r2SCAN predicts that Lu2CdO2Br4 [P-3m1] has a total magnetic moment per atom of 0.00 μB/atom.

PBEsol predicts that cubic Li-Tb-Pt compound LiTbPt2 [Fm-3m] has a formation energy from the elements of -0.82 eV atom⁻¹.

r2SCAN gives orthorhombic Na2SrSnS4 (sodium strontium tin sulfide) [Fmm2] a mean atomic volume of 24.0 Å3/atom. As measured, Na2SrSnS4 (R3c) has a volume of 24.32 Å³/atom (296 K, diffraction).

PBEsol, quasi-harmonic to first order predicts that Ti2AlB2 [P-6m2] has a direction-averaged linear CTE at room temperature from PBEsol of 6.5 ×10⁻⁶ K⁻¹, an average αL (PBEsol, 300–1000 K) of 8.0 ×10⁻⁶ K⁻¹ and a Grüneisen γ (PBEsol, 300 K) of 1.25.

r2SCAN+rVV10 predicts that CuGaGe2P4 [I-4] has a lowest Γ-point optical vibrational wavenumber of 108 1/cm and a highest Γ-point phonon frequency including LO–TO splitting of 404 1/cm.

r2SCAN+rVV10 gives RbICl2 [P21/c] an electron effective mass for density of states calculations of 2.92 mₑ, a m*e along the lightest axis of 1.01 mₑ, an electron effective mass in the heaviest direction of 5.76 mₑ, a splitting between the lowest and next conduction bands at the conduction band minimum of 0.32 eV, a hole DOS mass of 2.80 mₑ and a hole effective mass in the lightest direction of 1.46 mₑ.

a learned potential, quasi-harmonic to first order, on a structure that the potential relaxed and DFT didn't gives SrRuPH [P4/nmm] an αL (directional avg., 300 K, ML potential) of 8.5 ×10⁻⁶ K⁻¹, a mean linear thermal expansion coefficient from 300 to 1000 K predicted by a machine-learning potential of 10.6 ×10⁻⁶ K⁻¹, a Grüneisen γ (300 K, ML potential) of 0.99, a thermal pressure coefficient αK_T at room temperature (MLIP) of 1.80 MPa/K, a linear thermal expansion coefficient along the a axis at room temperature from a machine-learning potential of 6.7 ×10⁻⁶ K⁻¹ and a coefficient of thermal expansion in the b direction at room temperature calculated with a machine learning interatomic potential of 6.7 ×10⁻⁶ K⁻¹.

HSE06 gives monoclinic KLiCd3O4 (potassium lithium cadmium oxide) [Cm] a formation energy from the elements of -1.22 eV atom⁻¹.